Calculated properties

hexagonal ZrFe6Ge6 in P6/mmm, #191, +2.4% (11-20) biaxial strain | r2SCAN | unit cell dimension a: 5.143 Å | cell parameter along the c axis: 8.356 Å | density: 7.612 g/cc | nearest-neighbor distance averaged over all atoms: 2.573 Å | shortest Ge–neighbor distance in the first coordination shell: 2.545 Å | longest center-to-vertex distance in the Ge coordination polyhedron: 2.860 Å; vs experiment: unstrained ZrFe6Ge6 (P6/mmm): a = 5.065, c = 8.057 Å (powder X-ray diffraction)
tetragonal HfZn3 in I4/mmm, #139 | PBEsol | electronic DOS in a window of about ±0.2 eV centered on the Fermi energy: 0.323 states/eV per atom
cubic TiAgGa2 in Fm-3m, #225, cell parameters taken from TiAgAl2 | LDA (VWN) | electronic DOS in a window of about ±0.2 eV centered on the Fermi energy: 0.942 states/eV per atom | average electron speed at the Fermi level: 2.829 10⁵ m/s
tetragonal Ga2TeSe in P4/mbm, #127 | PET-MAD-S 1.6 (machine-learned potential) | highest zone-center phonon frequency of the computed cell: 261.5 cm^-1 | total energy with respect to the Fmmm-ordered phase: -6.953 meV/atom
monoclinic TaSiC2 in Pm, #6, +1% (001) biaxial strain | MACE-MPA-0 (machine-learned potential) | V/N: 12 A^3/atom
tetragonal RbPbI2Br in P4/mmm, #123, pressure: 2 GPa | PBEsol | frequency of the lowest Γ-point optical mode (negative values denote imaginary frequencies): -30.44 cm^-1
tetragonal Sr3TiRuO7 in I4mm, #107, cell parameters taken from Sr3HfRuO7 | PBE | near-E_F spin polarization: -35.99 % | maximum site-projected spin moment: 1.395 μB
trigonal Sn7Ge3Si2 in P3m1, #156, -2.4% uniaxial strain parallel to [1-100] | GFN1-xTB (tight binding) | V/N: 29 A^3/atom
rhombohedral Zr4C3N in R-3m, #166, -2.25% (0001) biaxial strain | vdW-DF2 | calculated bandgap energy: 0.0 eV
tetragonal RhHgPb4 in I422, #97 | PBEsol | V/N: 25 A^3/atom
orthorhombic RhCu3 in Cmme, #67, pressure: 2 GPa | PBEsol | V/N: 12 A^3/atom
rock-salt NbC in Fm-3m, +1.6% biaxial strain in the (001) plane | PBEsol | density: 7.711 g/cc | nearest-neighbor distance averaged over all atoms: 2.213 Å | shortest Nb–neighbor distance in the first coordination shell: 2.213 Å | longest center-to-vertex distance in the Nb coordination polyhedron: 2.260 Å | strain perpendicular to the (001) plane: -0.518 %; vs experiment: unstrained NbC (Fm-3m): density 7.788 g/cm³
trigonal CsTlTiF6 in P3m1, #156, -3% uniaxial strain parallel to [11-20] | PBE0 | calculated minimum direct energy gap: 6.083 eV
HfTaPd2Si4 in Pm | PBE | electronic DOS in a window of about ±0.2 eV centered on the Fermi energy: 0.316 states/eV per atom
Hg4SeTe3 in P-43m, -3.6% uniaxial strain along [111] | Stillinger-Weber (force field) (remark: without LO-TO splitting) | highest optical phonon frequency at Γ: 200 cm^-1
NaSnP in P63mc | r2SCAN | V/N: 26 A^3/atom
monoclinic BiSbTe3 in P2_1/m, #11 | PBE+D3(BJ) | unit cell dimension a: 7.482 Å | cell length b: 4.308 Å | cell parameter along the c axis: 10.48 Å | density: 7.209 g/cc | nearest-neighbor distance averaged over all atoms: 3.021 Å | lattice parameter β (conventional cell): 103.2 degrees
Fe2ZrSi2 in I4/mmm, -2.4% biaxial strain in the (001) plane | r2SCAN | electronic DOS in a window of about ±0.2 eV centered on the Fermi energy: 0.933 states/eV per atom
rhombohedral Li8VO6 in R-3, #148, (0001) plane strained biaxially by +2%, remaining dimensions unchanged | PBE | magnetic moment per atom: 0.1 μ_B/atom
rhombohedral Sc2Cl3Br3 in R3, #146 | SevenNet-0+D3(BJ) (machine-learned potential) | heat of formation: -2.2 eV/atom
MgYAuPb in F-43m, +2% biaxial strain in the (001) plane | MS2 (remark: doubtful) | ΔE vs. the undeformed cell: 3.159 meV/atom
monoclinic cobalt monogermanide, -1.2% (001) biaxial strain | PET-OMAD-S (machine-learned potential) | ΔE vs. the undeformed cell: 3.535 meV/atom | mean in-plane stress σ_∥ (positive = tensile): -3.721 GPa
PbGe2SeTe2 in P3m1 | r2SCAN | harmonic average of the effective mass of holes over crystal directions: 0.251 m0
Ta in Im-3m | AM05 | bulk modulus: 212 GPa; vs experiment: bulk modulus 193 GPa
perovskite barium zirconium sulfide in Pnma, #62, (010) plane strained biaxially by -4.5%, remaining dimensions unchanged | HSE06@PBE | calculated bandgap energy: 1.8 eV; vs experiment: unstrained BaZrS3 (Pnma): band gap 1.78 eV (powder, diffuse reflectance)
trigonal KLiS2 in P3m1, #156 | PET-OMat-S (machine-learned potential) | V/N: 25 A^3/atom
orthorhombic Al2SeS in Pmn2_1, #31, -1.6% uniaxial strain parallel to [100] | HSE06@PBE | calculated bandgap energy: 2.4 eV
CoAl7 in Pmmm, +1.5% biaxial strain in the (001) plane, other dimensions held | PBEsol | electronic DOS in a window of about ±0.2 eV centered on the Fermi energy: 0.370 states/eV per atom | ΔE vs. the undeformed cell: 5.055 meV/atom | mean in-plane stress σ_∥ (positive = tensile): 3.489 GPa
orthorhombic CoNiSi2 in Pmn2_1, #31, +1% (100) biaxial strain | PBE | electronic DOS in a window of about ±0.2 eV centered on the Fermi energy: 0.368 states/eV per atom | ΔE vs. the undeformed cell: 0.950 meV/atom | mean in-plane stress σ_∥ (positive = tensile): 1.255 GPa
ZrSSe, sheet | PBEsol | ionization potential (IP): 5.8 eV
orthorhombic HfSnO4 in Cmmm, #65, +2.4% uniaxial strain parallel to [100] | PBEsol | V/N: 13 A^3/atom
rock-salt vanadium nitride | PBE | N(E_F): 0.933 states/eV per atom | average electron speed at the Fermi level: 4.204 10⁵ m/s | polycrystalline shear modulus in the Voigt-Reuss-Hill approximation: 158.0 GPa | VRH-averaged elastic modulus E: 406.2 GPa | stiffness matrix element C11: 617.1 GPa | stiffness matrix element C12: 164.9 GPa; vs experiment: shear modulus 142 GPa (NaCl type), Young's modulus 357 GPa (NaCl type); VN (Fm-3m): C12 135 GPa (film, line-focus acoustic microscopy); VN (cubic, Fm-3m): C11 530 GPa (epitaxial single-crystal film on MgO(001), 1.2 um thick, SAW velocity directional variation)